| Compound | Space group | Case | experiment | Functional | Remark | Result |
|---|---|---|---|---|---|---|
| HfZrTi<sub>2</sub>N<sub>4</sub> | Cm, No. 8 | +1.5% [010] uniaxial strain | - | PBEsol | - | density of electronic states g(E) within roughly 0.2 eV on either side of the Fermi level 0.400 states/eV per atom; strain energy 2.892 meV per atom; applied uniaxial stress (σ > 0 for tension) 5.970 GPa |
| β-tin silicon | I4<sub>1</sub>/amd, No. 141 | +2.4% axial strain along [110] at fixed cross-section | - | PBEsol | - | density of electronic states g(E) within roughly 0.2 eV on either side of the Fermi level 0.362 states/eV per atom; average v<sub>F</sub> 12.69 10⁵ m/s; strain energy 5.729 meV per atom; applied uniaxial stress (σ > 0 for tension) 4.902 GPa |
| Ta<sub>2</sub>NbSi<sub>6</sub> | C222, No. 21 | - | - | PBEsol | - | density of electronic states g(E) within roughly 0.2 eV on either side of the Fermi level 0.347 states/eV per atom |
| Si<sub>3</sub>GeSn<sub>2</sub> | Imm2, No. 44 | +1.6% axial strain along [001] at fixed cross-section | - | r2SCAN | doubtful: the average over energy may be far from the value at the Fermi level itself, and can even change the other way | density of electronic states g(E) within roughly 0.2 eV on either side of the Fermi level 0.038 states/eV per atom |
| ScBN2 | P-6m2 | - | - | rev-vdW-DF2 | doubtful | density of electronic states g(E) within roughly 0.2 eV on either side of the Fermi level 0.227 states/eV per atom |
| La3Pb7 | Cmmm | - | - | PBE+D3(BJ) | - | density of electronic states g(E) within roughly 0.2 eV on either side of the Fermi level 0.567 states/eV per atom |
| W<sub>2</sub>Si<sub>3</sub>C<sub>5</sub> | I-4m2, No. 119 | -1% isotropic strain within the (001) plane | - | r2SCAN | doubtful: the average over energy may be far from the value at the Fermi level itself, and can even change the other way | density of electronic states g(E) within roughly 0.2 eV on either side of the Fermi level 0.324 states/eV per atom |
| Co2Ag2AlAs | P3m1 | - | - | LDA | - | density of electronic states g(E) within roughly 0.2 eV on either side of the Fermi level 0.744 states/eV per atom |
| Ta<sub>2</sub>VC<sub>3</sub> | Immm, No. 71 | - | - | PBEsol | - | density of electronic states g(E) within roughly 0.2 eV on either side of the Fermi level 0.423 states/eV per atom |
| Ti<sub>2</sub>Nb<sub>2</sub>CoRu<sub>3</sub> | Fmmm, No. 69 | -2.25% equibiaxial strain in (100), other strain components zero | - | PBEsol | doubtful | density of electronic states g(E) within roughly 0.2 eV on either side of the Fermi level 1.069 states/eV per atom; largest local magnetic moment (spin contribution) 0.000 Bohr magnetons; strain energy 24.49 meV per atom; mean in-plane normal stress in the tension-positive convention -12.40 GPa; degree of spin polarisation around E<sub>F</sub> 21.23 % |
| rock salt tantalum carbide | Fm-3m, No. 225 | +3% axial strain along [001] at fixed cross-section | - | PBE | - | density of electronic states g(E) within roughly 0.2 eV on either side of the Fermi level 0.327 states/eV per atom; average v<sub>F</sub> 9.350 10⁵ m/s; applied uniaxial stress (σ > 0 for tension) 19.52 GPa |
| CoPd | R-3m | +2.25% uniaxial strain along [0001], other dimensions held | unstrained CoPd (alloy, Fm-3m): ordered moment 2 μB (for Co, neutron diffuse scattering) | PBE | - | density of electronic states g(E) within roughly 0.2 eV on either side of the Fermi level 1.194 states/eV per atom; average v<sub>F</sub> 3.362 10⁵ m/s; degree of spin polarisation around E<sub>F</sub> -74.91 %; largest local magnetic moment (spin contribution) 1.941 Bohr magnetons; strain energy 6.555 meV per atom; applied uniaxial stress (σ > 0 for tension) 6.851 GPa |